compound	symmetry	case	functional	result	measured
Ga2AlPAs2	Imm2, No. 44	-	DFT-PBE	a 4.005 angstrom; lattice parameter b 12.02 angstrom; cell length c 5.662 angstrom; ρ 4.233 g/cm^3; average nearest-neighbor distance 2.424 angstrom	-
CoTa2O6	P42/mnm	-	PBE+U	a 4.799 angstrom; cell length c 9.199 angstrom	a = 4.737, c = 9.176 Å (trirutile, 300 K, powder XRD Rietveld refinement)
PdNiAuZn	F-43m, No. 216	-	DFT-PBEsol	a 6.031 angstrom; ρ 12.94 g/cm^3; average nearest-neighbor distance 2.611 angstrom	-
MnZnSe2	C2/m	-1% biaxial strain in the (001) plane	DFT-PBEsol	a 6.494 angstrom; lattice parameter b 3.725 angstrom; cell length c 6.096 angstrom; ρ 6.267 g/cm^3; average nearest-neighbor distance 2.638 angstrom; shortest Zn nearest-neighbour distance 2.635 angstrom	unstrained Zn0.5Mn0.5Se (alloy, wurtzite, P63mc): density = 4.7869 g/cm³ (X-ray density, X-ray diffraction)
EuNb6Cd2Sn4	P6/mmm, No. 191	-	PBE+U	a 5.834 angstrom; cell length c 9.770 angstrom	-
Fe6Co5Ni	Cmmm	+0.5% biaxial strain in the (001) plane	DFT (r2SCAN)	a 4.039 angstrom; lattice parameter b 12.11 angstrom; cell length c 5.636 angstrom; ρ 8.291 g/cm^3; average nearest-neighbor distance 2.454 angstrom; shortest Co nearest-neighbour distance 2.451 angstrom	-
Pr2Ni17B3	R-3m, No. 166	-	DFT-PBE	a 8.727 angstrom; cell length c 12.21 angstrom	-
InAl5	P2/m, No. 10	+2.4% strain applied along the [001] axis	DFT-PBE	a 5.091 angstrom; lattice parameter b 2.980 angstrom; cell length c 7.376 angstrom; ρ 3.706 g/cm^3; average nearest-neighbor distance 2.875 angstrom; shortest In nearest-neighbour distance 2.950 angstrom	-
LaTe3	-	sheet	DFT-PBEsol	a 4.370 angstrom; average nearest-neighbor distance 3.156 angstrom; separation of the outermost nuclei along the surface normal 9.382 angstrom	-
Hf2SSeTe2	P3m1	P3m1 order with 20% unlike pairs	PBE+D3(BJ)	a 3.769 angstrom; cell length c 12.61 angstrom; ρ 7.743 g/cm^3; average nearest-neighbor distance 2.689 angstrom	-
KTlTeCl6	P42/mmc	at 1.5 GPa	DFT (LDA)	a 6.792 angstrom; cell length c 9.603 angstrom; ρ 4.377 g/cm^3; average nearest-neighbor distance 2.701 angstrom; shortest K nearest-neighbour distance 3.393 angstrom; distance from K to its farthest first-shell neighbor 3.398 angstrom	-
InGa2N3	P3m1, No. 156	(0001)-plane biaxial strain: +1%	DFT-PBEsol	a 3.325 angstrom; cell length c 16.12 angstrom; ρ 6.377 g/cm^3; average nearest-neighbor distance 1.976 angstrom; shortest Ga nearest-neighbour distance 1.928 angstrom; distance from Ga to its farthest first-shell neighbor 2.009 angstrom	-
ordered LaW0.5Mo0.5N3	Pmm2, No. 25	at a pressure of 10 GPa	DFT-PBE	a 3.916 angstrom; lattice parameter b 7.831 angstrom; cell length c 4.095 angstrom; ρ 8.485 g/cm^3; average nearest-neighbor distance 2.034 angstrom; shortest Mo nearest-neighbour distance 1.792 angstrom	-
WVO4	Cmmm, No. 65	(010)-plane biaxial strain: +1%	DFT-PBE	a 6.711 angstrom; lattice parameter b 6.826 angstrom; cell length c 2.890 angstrom; ρ 7.494 g/cm^3; average nearest-neighbor distance 1.974 angstrom; shortest O nearest-neighbour distance 1.955 angstrom	-
Zr5CuPb3	P6_3/mcm, No. 193	at a pressure of 2 GPa	DFT-PBE	a 8.732 angstrom; cell length c 5.915 angstrom; ρ 9.704 g/cm^3; average nearest-neighbor distance 2.851 angstrom; shortest Cu nearest-neighbour distance 2.701 angstrom; distance from Cu to its farthest first-shell neighbor 2.957 angstrom	-
MoVSn2Se8	P2/m, No. 10	at a pressure of 2 GPa	rev-vdW-DF2	a 6.791 angstrom; lattice parameter b 3.525 angstrom; cell length c 11.17 angstrom; ρ 6.319 g/cm^3; average nearest-neighbor distance 2.548 angstrom; shortest V nearest-neighbour distance 2.464 angstrom	-
LiGaS2	Pna21	-	DFT-PBEsol	a 6.545 angstrom; lattice parameter b 7.894 angstrom; cell length c 6.245 angstrom; ρ 2.898 g/cm^3; average nearest-neighbor distance 2.321 angstrom	a = 6.516, b = 7.864, c = 6.221 Å (powder X-ray diffraction, on the paper's own axes), density = 2.94 g/cm³ (calculated X-ray density)
Ba2PbTi3O9	P4/mmm, No. 123	-	DFT-PBEsol	a 3.955 angstrom; cell length c 11.85 angstrom; ρ 6.894 g/cm^3; average nearest-neighbor distance 2.134 angstrom	-
In5P2As3	R3m	-	DFT-PBEsol	a 4.244 angstrom; cell length c 51.98 angstrom; ρ 5.288 g/cm^3; average nearest-neighbor distance 2.585 angstrom	-
Co7Zn6Ge2	Fd-3m, No. 227	-	DFT-PBE	a 11.44 angstrom	-
ordered In0.25Ga0.25Al0.5As0.25Sb0.75	Pm, No. 6	-1% strain applied along the [010] axis	DFT (r2SCAN)	a 7.128 angstrom; lattice parameter b 4.278 angstrom; cell length c 7.539 angstrom; ρ 4.902 g/cm^3; average nearest-neighbor distance 2.594 angstrom; shortest As nearest-neighbour distance 2.506 angstrom	-
Cd3SSeTe	P3m1, No. 156	(11-20)-plane biaxial strain: -1%	DFT-PBEsol	a 4.315 angstrom; cell length c 10.56 angstrom; ρ 5.560 g/cm^3; average nearest-neighbor distance 2.599 angstrom; shortest Se nearest-neighbour distance 2.610 angstrom; distance from Se to its farthest first-shell neighbor 2.642 angstrom	-
ordered Hf0.5Zr0.5O2	P2_1, No. 4	-	DFT-PBEsol	a 5.113 angstrom; lattice parameter b 5.194 angstrom; cell length c 5.279 angstrom; ρ 8.018 g/cm^3; average nearest-neighbor distance 2.078 angstrom; β (conventional cell) 99.58 deg	-
AlB3N3P	P3m1	-	PBE+D3(BJ)	a 2.826 angstrom; cell length c 12.29 angstrom; ρ 2.586 g/cm^3; average nearest-neighbor distance 1.676 angstrom	-